compound	space group	case	method	remark	result	lab value
PbSi₂C₃ (100)	Imm2	9.8-Å-thick slab	PBE+D3	doubtful: it includes the strain energy of another functional's geometry	surface energy per unit area 2.2 J/m2	-
NaH	Fm-3m	(110) surface, 6.8 Å film	revPBE+D3	-	calculated E_g 2.8 eV	-
GaAl₃O₆	Cm	point defect v_{O}[0] (site 2 of 6), 30-atom supercell, referenced to the pure elements	DFT-r2SCAN	doubtful: it includes the strain energy of another functional's geometry	formation energy E_f 7.3 eV	-
bismuth tantalate (110)	I4₁/amd	5.3-Å-thick slab	HSE06@PBE	-	calculated minimum direct band gap 4.677 eV	bulk BiTaO4 (P-1): band gap = 3.06 eV (powder, UV-vis diffuse reflectance)
CuPt-ordered Ga2AsSb	R3m	(11-20) surface, 6.3 Å film	PET-OMat-S (machine-learned potential)	-	surface energy per unit area 0.5 J/m2	-
Fe₂Ni₃Al₅ (010)	C2/m	5.9-Å-thick slab	DFT-PBE	doubtful	work function 4.9 eV	-
vanadium dioxide(B)	C2/m	(001) surface plane, 12.3-Å-thick slab	DFT-PBE	-	work function 4.7 eV	VO2 (P21/c): work function = 4.81 eV
WMo₂ReSe₈	Imm2	-	optB88-vdW	-	near-Fermi-level density of states (DOS, window half-width ≈ 0.4 eV) 0.224 states/eV per atom	-
Zr₂CN	R3̄m	-	DFT (LDA)	-	near-Fermi-level density of states (DOS, window half-width ≈ 0.2 eV) 0.257 states/eV per atom; ⟨v_F⟩ 8.099 10⁵ m/s	-
SiGe₅N₈	Pm	point defect v_{N}[0] (site 1 of 8), 28-site supercell	PBE+D3(BJ)	doubtful	total spin magnetic moment of the cell 0.997 Bohr magnetons	-
InGaTe2	P63mc	sheet, 2 layers	PBE+D3(BJ)	doubtful	electron affinity (EA) 4.1 eV	-
Cu3Au-type VPt₃ (111)	-	8.9-Å-thick slab	DFT-PBEsol	-	surface energy per unit area 2.0 J/m2	-
Pt2Mo-type VNi₂ (010)	-	3.5-Å-thick slab	DFT (LDA)	-	work function 4.8 eV	-
SrCo₂As₂ (101)	I4/mmm	7.5-Å-thick slab	vdW-DF-cx	-	work function 3.8 eV	-
lanthanum trihydride (110)	Fm3̄m	9.7-Å-thick slab	DFT-r2SCAN	-	surface energy per unit area 0.8 J/m2	-
In₃GaP₄	P4̄3m	-	PET-MAD-S 1.6+D3(BJ) (machine-learned potential)	-	polycrystalline transverse sound velocity 2.747 km s⁻¹; Debye temperature (elastic) 316.5 K	-
ZrSiN₂F₂	Fdd2	-	SevenNet-l3i5 (machine-learned potential)	-	volume 12 Å³ per atom	-
nickel disilicide (0001)	P3̄m1	5.3-Å-thick slab	DFT-PBE	doubtful: it includes the strain energy of another functional's geometry	surface energy per unit area 1.6 J/m2	-
chalcopyrite copper indium diselenide	I4̄2d	-	PBEsol+D3(BJ)	doubtful: it includes the strain energy of another functional's geometry	formation energy -0.3 eV atom⁻¹	formation enthalpy = -200 kJ/mol, or -0.52 eV/atom
spinel ZnCr₂Se₄	-	-	DFT-HSE06	-	max. atomic spin moment m_s 3.219 Bohr magnetons	ordered moment = 3.04 μB (for Cr, at 1.5 K, by neutron diffraction, on a powder)
K2MgH2F2	I4/mmm	-	PBE+D3(BJ)	-	average electron effective mass 0.67 m0	-
zinc-blende ZnS (110)	F4̄3m	5.8-Å-thick slab	PET-OMAD-S+D3(BJ) (machine-learned potential)	-	surface energy per unit area 0.8 J/m2	-
Fe₄Mn₂CoPt	P4/mmm	-	DFT-PBE	-	near-Fermi-level density of states (DOS, window half-width ≈ 0.4 eV) 1.136 states/eV per atom; spin polarization around the Fermi energy 5.71 %; max. atomic spin moment m_s 2.576 Bohr magnetons; excess enthalpy over a mechanical mixture of P4/mmm Fe₄Co₃Pt and P4/mmm Fe₄Mn₃Pt 13.22 meV atom⁻¹	-
orthorhombic indium vanadate	-	-	DFT-PBEsol	-	unit-cell parameter a 5.735 Å; b-axis lattice constant 8.551 Å; lattice constant c 6.650 Å; calculated density 4.679 g/cm^3; mean NN distance 1.776 Å; mean separation ⟨d⟩ between vanadium and its 4 closest neighbors 1.716 Å	a = 5.765, b = 8.542, c = 6.592 Å (on the paper's own axes); InVO4 (phase not stated): density = 4.61 g/cm³ (crystalline phase)
Mn₂FeNi	P4/mmm	-	DFT-PBEsol	-	longitudinal wave speed c_L in a polycrystal 6.025 km s⁻¹; polycrystalline transverse sound velocity 3.161 km s⁻¹; Debye temperature (elastic) 470.0 K	-
InGaAlP3	P3m1	(11-20) surface, 8.0 Å film	DFT-PBE	-	surface energy per unit area 0.7 J/m2	-
antifluorite magnesium silicide	-	point defect Si_{Mg}[0], 24-atom host supercell, Mg-rich regime	PET-OMat-S (machine-learned potential)	-	formation energy E_f 2.0 eV	-
SrPbZrTiO6	Pmm2	-	mBJ	doubtful	average electron effective mass 1.03 m0	-
rock-salt scandium nitride (110)	-	11.2-Å-thick slab	DFT-r2SCAN	doubtful: it includes the strain energy of another functional's geometry	surface energy per unit area 3.0 J/m2	-
K₄PtNi (112̄0)	R3̄m	5.3-Å-thick slab	DFT-PBEsol	-	ionisation energy 2.0 eV	-
Cu₃AgIn₃Sn	Pmm2	-	DFT-PBE	-	formation energy 0.0 eV atom⁻¹	-
TaNbMo2P4	Amm2	Hf substituting for Mo (site 1 of 2), 1 in 6	DFT-r2SCAN	-	near-Fermi-level density of states (DOS, window half-width ≈ 0.4 eV) 0.339 states/eV per atom	-